When WCrP4 [Cm] is calculated with GGA-PBE, the crystallographic density Dx is 7.142 g/cm^3, the average nearest-neighbour interatomic distance is 2.256 Å, the a is 11.01 Å, the b-axis lattice constant is 3.089 Å, the lattice constant c is 4.919 Å and the conventional unit cell angle β is 90.01 degrees.

When SiSn [No. 216] (+2% uniaxial deformation along [111]) is calculated with GGA-PBE, the average volume per atom is 28.3 A^3/atom.

When WSnSi [No. 8] is calculated with PET-OMAD-S (machine-learned potential), the Hill-averaged shear modulus GH is 118.0 GPa, the aggregate Young's modulus Y (VRH) is 288.3 GPa, the ν_VRH is 0.222, the longitudinal wave speed cL in a polycrystal is 5.423 km s⁻¹, the isotropic aggregate VS is 3.242 km s⁻¹ and the Debye temperature from elastic constants is 421.2 K.

When Co3NiSi8 [No. 221] is calculated with SCAN, the average volume per atom is 12.5 A^3/atom.

When In6Ga2Te3Se5 [Pm] is calculated with SCAN (remark: doubtful: it includes the strain energy of another functional's geometry), the formation enthalpy is -0.51 eV atom⁻¹.

We ran GGA-PBEsol on NaSbO2 [No. 99] ((110)-plane biaxial strain: +2%) and found that its lowest q = 0 optical phonon frequency ν_opt (minus sign if imaginary) is 178.1 1/cm.

We ran r²SCAN on AuTe2I [Pmma] (+2.4% biaxial strain in the (001) plane) and found that its theoretical electronic band gap is 0.00 eV.

When GeHf2N4 [No. 11] is calculated with GGA-PBE (remark: doubtful), the hole effective mass (harmonic mean over directions) is 1.293 m_e.

When GeBiSb3Te7 [No. 156] ((0001)-plane biaxial strain: +1%) is calculated with rev-vdW-DF2, the strain-induced change in total energy is 1.321 meV/atom and the average in-plane stress (tensile positive) is 0.673 GPa.

We ran PET-OMat-S (machine-learned potential) on TiMoN2 [No. 194] ((0001)-plane biaxial strain: -3%) and found that its strain-induced change in total energy is 37.29 meV/atom and its average in-plane stress (tensile positive) is -21.89 GPa.

When Y3Sc3InN7 [No. 160] (+3% [0001] uniaxial strain, lateral dimensions fixed) is calculated with GGA-PBE, the average nearest-neighbour interatomic distance is 2.366 Å, the d_min(In–first shell) is 2.390 Å and the longest In bond length in the first coordination shell is 2.390 Å.

We ran GGA-PBEsol on FeGa2Te4 [No. 111] ((001)-plane biaxial strain: +2%) (remark: not the ground state) and found that its a is 5.968 Å, its lattice constant c is 5.829 Å, its crystallographic density Dx is 5.645 g/cm^3, its average nearest-neighbour interatomic distance is 2.589 Å, its d_min(Fe–first shell) is 2.560 Å and its longest Fe bond length in the first coordination shell is 2.560 Å.

When Ru2Co2Ni [No. 160] (with the lattice vectors of Fe2Co2Ni) is calculated with r²SCAN, the net spin moment is 0.81 μB per atom.

We ran GGA-PBE on beta-SiC and found that its theoretical lowest direct band-gap energy E_dir is 4.527 eV. Experimentally, SiC (F-43m) has a smallest direct gap of 6.0 eV (3C, 298 K).

When Na6AsPS4Se4 [No. 1] ((001)-plane biaxial strain: -1%) is calculated with PET-OMAD-S+D3(BJ) (machine-learned potential), the average volume per atom is 20.7 A^3/atom.

We ran vdW-DF-cx on wurtzite ZnSe [P63mc] (+1% biaxial strain in the (0001) plane) and found that its theoretical lowest direct band-gap energy E_dir is 1.343 eV. As measured, unstrained ZnSe (wurtzite, P63mc) has a band gap of 2.8 eV (300 K, direct).

We ran r²SCAN on SnFCl [No. 129] (with the lattice vectors of PbFCl) and found that its theoretical electronic band gap is 2.81 eV.

When SnCdO2 [No. 99] (with the lattice vectors of SnGeO2) is calculated with r²SCAN+rVV10 (remark: doubtful: the gap is so narrow that the bands may be inverted), the electron effective mass is 0.29 m_e.

When SnO2 [No. 198] is calculated with HSE06@PBE, the theoretical electronic band gap is 3.84 eV. As measured, SnO2 (P42/mnm) has a band gap of 3.6 eV (0 K).

When P2Te3 [No. 14] is calculated with PBE+D3(BJ), the average volume per atom is 28.1 A^3/atom.

When cubic ZrO2 (at a pressure of 4 GPa) is calculated with GGA-PBEsol (remark: without LO-TO splitting), the ω_max(Γ) is 579 1/cm. Experiment gives ZrO2 (monoclinic, P21/c) at ambient pressure a highest zone-centre phonon of 753 cm⁻¹ (powder, Raman spectroscopy).

When PbIn2ZrO6 [No. 155] (at a pressure of 3 GPa) is calculated with PET-OMat-S (machine-learned potential), the average volume per atom is 13.7 A^3/atom.

When ZrTiSe4 [No. 11] is calculated with MACE-MPA-0+D3(BJ) (machine-learned potential), the formation enthalpy is -1.16 eV atom⁻¹.

When hcp Ni [P63/mmc] is calculated with revPBE, the theoretical electronic band gap is 0.00 eV. Experiment gives Ni (Fm-3m) a band gap of 0 eV (a metal, no gap).